Computed values

Within HSE06 hybrid DFT, Pb2SnSe3 (space group Immm) is found to have a computed lowest direct bandgap of 0.315 eV. When Pb2SnSe3 (alloy, Fm-3m) is measured, the band gap is 0.1 eV (film, doped, 2 K, infrared Landau-level magneto-spectroscopy). A neutral V-on-Re antisite in VRe2TaO8 (space group Cmmm) (24-atom cell) was studied in DFT-LDA, where its D(E) averaged from about 0.4 eV below to about 0.4 eV above E<sub>F</sub> equals 0.437 states/eV per atom, its DOS spin polarization near E<sub>F</sub> equals 7.89 %, its total spin magnetic moment of the cell equals 1.522 μ_B and its highest spin magnetic moment among all atomic sites equals 0.867 μ_B.